Task: estimate the DFT-PBEsol result for CsBSe3 (space group P2_1/c) (-2% axial strain in the [010] direction).
Answer: maximum first-shell bond length around cesium 4.000 Å and mean ε_trans 0.691 %

Q: What does DFT-PBE give for Ba2PbSnO6 (space group Fm-3m) (remark: doubtful)?
A: The GH is 72.97 GPa, the Young's modulus (Voigt–Reuss–Hill average) is 180.3 GPa, the stiffness matrix element C11 is 219.3 GPa, the stiffness matrix element C12 is 61.01 GPa, the stiffness matrix element C44 is 69.10 GPa and the ν (Hill average) is 0.236.

Task: estimate the rev-vdW-DF2 result for Zn6GaBi (space group R-3m).
Answer: DOS near EF (about ±0.2 eV) 0.335 states/eV per atom

Task: estimate the PET-OMat-S (machine-learned potential) result for HfSnO4 (space group Cmmm) (+0.8% biaxial strain in the (010) plane).
Answer: strain energy per atom 2.565 meV atom⁻¹ and average in-plane stress (tensile positive) 3.981 GPa

Q: What does GW (G₀W₀@PBEsol) give for ordered Al0.75Ga0.25Sb0.5As0.5 (space group Fmm2)?
A: The theoretical VBM–CBM gap is 1.00 eV.

Q: What does LAK give for Tl3Cu5O4 (space group C2) (remark: doubtful: it includes the strain energy of another functional's geometry)?
A: The ΔHf is -0.65 eV/atom.

Measurements on SiC (P63mc) find an electron mass of 0.36 m_e (4H, 300 K).
Q: What does DFT (LDA) give for 4H-SiC?
A: The effective mass of electrons is 0.36 m0.

Q: What does PET-OMAD-S (machine-learned potential) give for Mg3Sb2 (space group P-3m1) (keeping the Mg3Bi2 lattice)?
A: The lowest q = 0 optical phonon frequency ν_opt (minus sign if imaginary) is 72.60 cm⁻¹.

Task: estimate the PET-OMat-S (machine-learned potential) result for Al3N2P (space group Imm2).
Answer: volume 13.3 Å³/atom

Q: What does DFT-PBEsol give for zinc-blende HgSe (+4.5% (001) biaxial strain, out-of-plane dimension fixed)?
A: The avg. NN distance rNN is 2.742 Å, the d_min(Se–first shell) is 2.742 Å and the maximum first-shell bond length around selenium is 2.742 Å.

Q: What does RPBE give for Al2NP (space group P3m1) (under biaxial strain of -1.2% in the (0001) plane)?
A: The volume is 15.3 Å³/atom.

Q: What does GFN1-xTB (tight binding) give for ordered W0.25Mo0.75S2 (space group Imm2) (-2.25% (010) biaxial strain, out-of-plane dimension fixed) (remark: doubtful: it relaxed to a cell whose proportions differ from the given one's by over 8%)?
A: The strain energy per atom is 11.80 meV atom⁻¹ and the average in-plane stress (tensile positive) is -5.001 GPa.

Task: estimate the GLLB-SC result for ScCu2InO4 (space group C2/m).
Answer: effective mass of electrons 0.52 m0

Task: estimate the DFT (LDA) result for ordered Hf0.5Zr0.5Se2 (space group P2_1/m).
Answer: volume 24.6 Å³/atom

Task: estimate the DFT (r2SCAN) result for ScInGa2O6 (space group R3) (under biaxial strain of +0.75% in the (0001) plane).
Answer: volume 11.0 Å³/atom

As measured, KCl (Fm-3m) at ambient pressure has a volume of 30.94 Å³/atom (diffraction).
Q: What does DFT (r2SCAN) give for rock-salt KCl (space group Fm-3m) (at 8 GPa)?
A: The volume is 24.7 Å³/atom.